Pb2HfTiO6 (space group P4/mmm) / DFT-PBEsol / atomic volume: 13.0 Å³/atom
CaZn3O4 (space group Amm2) / rigid-ion Morse (force field) / atomic volume: 13.8 Å³/atom
Ba₃Cr₂MoO₉ (space group P6₃/mmc, hexagonal) / PBE+U / atomic volume: 13.6 Å³/atom
monoclinic HfO2 (space group P21/c) / SevenNet-l3i5+D3(BJ) (machine-learned potential) / atomic volume: 11.5 Å³/atom [experiment: volume = 11.53 Å³/atom (diffraction)]
NbGa₃ (space group I4/mmm, tetragonal) / DFT-PBEsol / atomic volume: 15.6 Å³/atom [experiment: volume = 15.65 Å³/atom (293 K, diffraction)]
Ru₆PtNiSi₄ (space group Pm, monoclinic) / PET-OMat-S (machine-learned potential) / atomic volume: 13.2 Å³/atom
TiNb5CN5 (space group P3m1), at 8 GPa / SevenNet-l3i5 (machine-learned potential) / atomic volume: 10.6 Å³/atom
SnC7 (space group Cm) / DFT (LDA) / atomic volume: 10.0 Å³/atom
MgZn₅O₆ (space group R3, rhombohedral), biaxial ε∥ = +1%, (0001) plane / DFT-PBEsol / atomic volume: 12.0 Å³/atom
Fe₁₄CoNi (space group Pm3̄m, cubic) / DFT-PBE / atomic volume: 11.5 Å³/atom
KSb₂ (space group C2/m, monoclinic) / DFT-PBEsol / atomic volume: 35.9 Å³/atom
Ca3Mg2 (space group P4/mbm) / SevenNet-l3i5 (machine-learned potential) (remark: doubtful: it relaxed to a cell whose proportions differ from the given one's by over 8%) / atomic volume: 34.6 Å³/atom
Zn₄HfGeSi₂N₈ (space group P1, triclinic) / PET-OMat-S (machine-learned potential) / atomic volume: 11.6 Å³/atom
MnFePt₂ (space group Pmmm, orthorhombic), uniaxial strain ε = -0.8% along [010] / DFT-PBE / atomic volume: 14.2 Å³/atom
InAl₂PAs₂ (space group Imm2, orthorhombic), biaxial ε∥ = +1.2%, (010) plane / DFT-PBE / atomic volume: 24.8 Å³/atom
SnSi₄C₅ (space group P3m1, trigonal), biaxial ε∥ = +0.8%, (0001) plane / PET-OMAD-S (machine-learned potential) / atomic volume: 11.6 Å³/atom